Simulation summary

According to DFT (r2SCAN), SrCaPt2 [P-6m2] has an interband ε2 averaged over 800–2500 nm of 8.0.
According to r²SCAN+rVV10, FrAmPo2 [R-3m] has a ΔHf of -1.15 eV/atom.
According to DFT (r2SCAN), MnUSe3 [Cmcm, No. 63] has a principal EFG component Vzz at the Mn site of -3.29 ×10²¹ V/m², an electric field gradient asymmetry η at the manganese nucleus of 0.00, a Mn quadrupolar coupling constant CQ (absolute value) of 26.3 MHz and a highest-frequency Mn NQR line of 7.89 MHz.
According to r²SCAN+rVV10 shifted to the HSE06 gap, RbSnBrCl2 [P21/m, No. 11] has an E_onset (direct absorption, α = 1/μm) of 3.61 eV, a theoretical absorption onset relative to the band gap of 0.07 eV, an E_onset (direct absorption, α = 10/μm) of 3.68 eV, an α at 589 nm (direct transitions only) of 0.00 per μm and a η_max of an ideal 0.5 μm thick solar cell (direct transitions only) of 0.9 %.
At the r²SCAN+U level, Tl3Cd2MnF9 [P-3m1] shows a Curie–Weiss temperature of -14 K.
According to DFT (r2SCAN), Y2ScIrGa3Ge2 [Amm2, No. 38] has a Drude plasma energy ħΩ_p of 2.81 eV, a r.m.s. Fermi speed of 4.85 ×10⁵ m/s, a ρλ of 31.3 ×10⁻¹⁶ Ω m², a ħω_p,min of 2.58 eV, a plasma frequency along the direction where it is highest of 3.15 eV and a product of resistivity and electron mean free path along the most favourable axis of 22.4 ×10⁻¹⁶ Ω m².
At the hybrid DFT (HSE06) level, Ba2InSn2 [C2/m, No. 12] shows a theoretical band gap with SOC of 0.00 eV.
At the r²SCAN+U level, YFeSbO6 [P312, No. 149] shows a Fe–O nearest-neighbor distance of 1.95 Å, a Sb–O nearest-neighbor distance of 1.98 Å and an Y–O nearest-neighbor distance of 2.30 Å.
According to DFT (r2SCAN), Lu2Cu(SO4)2(TeO3)2 [P-1] has a mean atomic volume of 14.1 Å³/atom. Experiment gives it a volume of 13.99 Å³/atom (298 K, diffraction).
According to DFT (r2SCAN), WFeIr2 [I4/mmm, No. 139] has a mean atomic volume of 14.1 Å³/atom.
At the DFT (r2SCAN) level, Y3Ga4Al2 [C2/m] shows an interband part of Im ε(ω) at a photon energy of 3 eV of 15 and an interband part of Im ε(ω) at a photon energy of 5 eV of 8.2.
According to r²SCAN+rVV10, ordered Hg0.75Cd0.25S [Pmn21, No. 31] has a mean Hg Bader volume of 25.1 Å3, a mean Cd Bader volume of 20.6 Å3 and a mean S Bader volume of 26.9 Å3.